{"compound": "Ti3Co3GeSi2", "space_group": "P-62m", "system": "+2% [1-100] uniaxial strain", "method": "PBE", "DOS within ~0.2 eV of EF [states/eV per atom]": 0.793, "spin polarization around the Fermi energy [%]": 3.80, "max. atomic spin moment ms [μ_B]": 0.154, "ΔE vs. the undeformed cell [meV atom⁻¹]": 3.359, "uniaxial stress (tension positive) [GPa]": 3.989}
{"compound": "In2Ga5P7", "space_group": "R3m", "system": "+3% [1-100] uniaxial strain", "method": "PBEsol", "average electron effective mass [m_0]": 0.19}
{"compound": "CdI2-type rhodium ditelluride", "method": "PBEsol", "DOS within ~0.2 eV of EF [states/eV per atom]": 0.532, "Fermi-surface average of vF [10⁵ m/s]": 6.479}
{"compound": "Ba2ZrTiO6", "space_group": "P4/mmm", "system": "+3% [001] uniaxial strain, lateral dimensions fixed", "method": "r2SCAN+rVV10", "remark": "doubtful", "direction-averaged hole mass mh (harmonic mean) [m_0]": 1.312}
{"compound": "Suzuki-type Li6MgCl8", "space_group": "Fm-3m", "method": "PBEsol", "computed bandgap [eV]": 6.03}
{"compound": "Mg2ZnO3", "space_group": "P3m1", "system": "ordered P3m1 structure with 17% unlike-atom pairs", "method": "rigid-ion Morse (force field)", "volume per atom [A^3/atom]": 11.9}
{"compound": "Se", "space_group": "Pm-3m", "method": "vdW-DF-cx", "bulk modulus K [GPa]": 74, "experiment": "Se (P3121): bulk modulus 8.3 GPa (298 K)"}
{"compound": "In2GaNSb2", "space_group": "P3m1", "method": "PBEsol", "formation enthalpy [eV atom⁻¹]": 0.19}
{"compound": "MgZnO2", "space_group": "Cm", "system": "shear strain of +4.5% between the [100] and [010] directions", "method": "r2SCAN", "computed bandgap [eV]": 2.28, "experiment": "Mg0.5Zn0.5O (alloy): band gap 4.5 eV (film)"}
{"compound": "CaMgH4", "space_group": "P2_1/m", "system": "biaxially strained by -1.5% in the (010) plane", "method": "PBE", "volume per atom [A^3/atom]": 10.5}
{"compound": "Na2NiV2O7", "space_group": "P1", "method": "PBE+U", "magnetic moment [μB per atom]": 0.17}
{"compound": "ZrTiN2", "space_group": "P4/mmm", "method": "LDA", "θD from the mean sound velocity [K]": 788.1}
{"compound": "cesium trichlorogermanate (CsGeCl3)", "space_group": "Pm-3m", "system": "lattice fixed to that of CsGeBr3", "method": "r2SCAN", "C44 [GPa]": 10.43, "ν (Hill average)": 0.203, "longitudinal wave velocity of the polycrystalline aggregate [km/s]": 3.093, "shear sound speed (polycrystalline) [km/s]": 1.889, "θD from the mean sound velocity [K]": 192.0}
{"compound": "Cs2SnGeBr6", "space_group": "P4/mmm", "method": "PBEsol", "crystallographic density Dx [g/cm3]": 4.348, "average nearest-neighbor distance [Å]": 3.005, "a-axis length [Å]": 5.642, "unit cell dimension c [Å]": 11.24, "average nearest-neighbor distance at the 2-coordinate Br site [Å]": 2.817}
{"compound": "FePtMn6", "space_group": "Cmcm", "method": "PBEsol", "remark": "doubtful", "volume per atom [A^3/atom]": 11.4}
{"compound": "AlB2-type titanium diboride", "system": "shear strain of +1.12% between the [0001] and [1-100] directions", "method": "PBEsol", "DOS within ~0.2 eV of EF [states/eV per atom]": 0.125, "ΔE vs. the undeformed cell [meV atom⁻¹]": 0.897, "shear stress component [GPa]": 3.059}
{"compound": "CoAl5", "space_group": "P4/mmm", "method": "EAM (force field)", "volume per atom [A^3/atom]": 15.7}
{"compound": "InAlO3", "space_group": "R3m", "system": "biaxially strained by -3% in the (11-20) plane", "method": "GW (G₀W₀@PBE)", "computed direct band gap [eV]": 4.380}
{"compound": "MgCd2ZnTe4", "space_group": "Cm", "system": "+1.5% shear strain between [100] and [010]", "method": "r2SCAN", "average nearest-neighbor distance [Å]": 2.736, "minimum first-shell distance around Zn [Å]": 2.655, "first-shell Zn bond distance (max.) [Å]": 2.708}
{"compound": "ScAlN2", "space_group": "C2/m", "method": "PBEsol", "energy relative to the ordered Cm structure [meV atom⁻¹]": -17.76}
{"compound": "TaW2", "space_group": "Fmmm", "system": "biaxially strained by +0.75% in the (001) plane", "method": "PBE", "DOS within ~0.2 eV of EF [states/eV per atom]": 0.467, "Fermi-surface average of vF [10⁵ m/s]": 7.321, "ΔE vs. the undeformed cell [meV atom⁻¹]": 2.320, "mean in-plane stress σ∥ (positive = tensile) [GPa]": 2.930}
{"compound": "Ca2NiWO6", "space_group": "Fm-3m", "method": "MACE-MPA-0 (machine-learned potential)", "bulk modulus K [GPa]": 161}
{"compound": "InLi3O2", "space_group": "R-3m", "method": "SevenNet-0 (machine-learned potential)", "remark": "doubtful: it relaxed to a cell whose proportions differ from the given one's by over 8%", "softest optical mode frequency at q = 0 (negative if unstable) [cm⁻¹]": 29.84}
{"compound": "In2Al2PAs3", "space_group": "R3m", "method": "CHGNet 0.3.0 (machine-learned potential)", "volume per atom [A^3/atom]": 21.0}
{"compound": "rhombohedral potassium metaniobate", "method": "PBE", "formation enthalpy [eV atom⁻¹]": -2.55, "experiment": "KNbO3 (orthorhombic perovskite, Amm2): formation enthalpy -1336 kJ/mol (powder, 298 K, oxide melt solution calorimetry with thermochemical cycle)"}
{"compound": "MoSn3S8", "space_group": "R-3m", "system": "biaxially strained by -3.6% in the (11-20) plane", "method": "PBEsol", "computed bandgap [eV]": 0.00}
{"compound": "TaW6", "space_group": "Fmmm", "system": "+2% biaxial strain in the (010) plane", "method": "PBE", "DOS within ~0.2 eV of EF [states/eV per atom]": 0.397, "ΔE vs. the undeformed cell [meV atom⁻¹]": 17.91, "mean in-plane stress σ∥ (positive = tensile) [GPa]": 8.877}
{"compound": "Pd2AuBi", "space_group": "Fm-3m", "method": "PBE", "softest optical mode frequency at q = 0 (negative if unstable) [cm⁻¹]": 97.82}
{"compound": "InAl3O6", "space_group": "R3", "method": "BLYP", "direction-averaged hole mass mh (harmonic mean) [m_0]": 2.371}
{"compound": "indium(II) sulfide (InS)", "system": "2D form, +3.2% in-plane uniaxial strain perpendicular to the shortest lattice vector, other dimensions fixed", "method": "HSE06+D3(BJ)-ATM", "computed bandgap [eV]": 2.53}
{"compound": "ZrVPt2Si2", "space_group": "Pmn2_1", "system": "alternating spin-up and spin-down (001) planes", "method": "LAK", "magnetic moment [μB per atom]": 0.00}
{"compound": "Hg2InAs", "space_group": "P63/mmc", "system": "at 2 GPa", "method": "PBE", "remark": "doubtful", "DOS within ~0.2 eV of EF [states/eV per atom]": 0.245}